{"formula": "InAl3N4", "sg": "Amm2", "xc": "B1WC", "theoretical E_g [eV]": 3.11}
{"formula": "AlIn2AsSb2", "sg": "I-4m2", "case": "+4.5% (001) biaxial strain", "xc": "HSE06", "theoretical E_g [eV]": 0.25}
{"formula": "Zn2AuPtSr2Si4", "sg": "C222", "xc": "OFR2", "theoretical E_g [eV]": 0.00}
{"formula": "SrHfO3", "sg": "Cmcm", "xc": "HSE06", "theoretical E_g [eV]": 4.65, "expt.": "SrHfO3 (cubic perovskite, Pm-3m): band gap = 6.1 eV"}
{"formula": "Pt2SeS", "sg": "Fmmm", "xc": "GLLB-SC", "theoretical E_g [eV]": 0.41}
{"formula": "V6ZnSb", "sg": "Pm-3", "xc": "r2SCAN+SOC", "theoretical E_g [eV]": 0.00}
{"formula": "Cs2CaH2F2", "sg": "I4/mmm", "case": "at 1 GPa", "xc": "PBE0+SOC", "theoretical E_g [eV]": 5.29}
{"formula": "Ga5P4Sb", "sg": "R3m", "case": "P = 6 GPa", "xc": "PBEsol", "theoretical E_g [eV]": 0.00}
{"formula": "spinel Ga2ZnO4", "sg": "Fd-3m", "case": "P = 1.5 GPa", "xc": "revPBE0", "theoretical E_g [eV]": 5.18}
{"formula": "Zn2SSe", "sg": "I-42d", "xc": "HSE06", "theoretical E_g [eV]": 2.84}
{"formula": "Cs2SeF2Br2Cl2", "sg": "Fmmm", "xc": "PBEsol", "theoretical E_g [eV]": 2.22}
{"formula": "TlInTe2", "sg": "I-4m2", "xc": "HSE06", "theoretical E_g [eV]": 0.98, "expt.": "TlInTe2 (I4/mcm): band gap = 0.86 eV (indirect)"}
{"formula": "δ-Al3Ni2", "sg": "P-3m1", "case": "-1% uniaxial strain along [11-20]", "xc": "r2SCAN", "theoretical E_g [eV]": 0.00}
{"formula": "AuBaO2", "sg": "P63/mmc", "case": "strained +3.38% in shear between [0001] and [11-20]", "xc": "LDA", "theoretical E_g [eV]": 0.00}
{"formula": "HgB2C8N8", "sg": "P-3m1", "case": "+3% (0001) biaxial strain", "xc": "r2SCAN+D3(BJ)", "theoretical E_g [eV]": 5.22}
{"formula": "WSSe", "sg": "R3m", "case": "at 6 GPa", "xc": "LMBJ", "theoretical E_g [eV]": 0.84, "expt.": "WSSe (R3m): optical gap = 1.84 eV (film, 1 layer, photoluminescence band centre)"}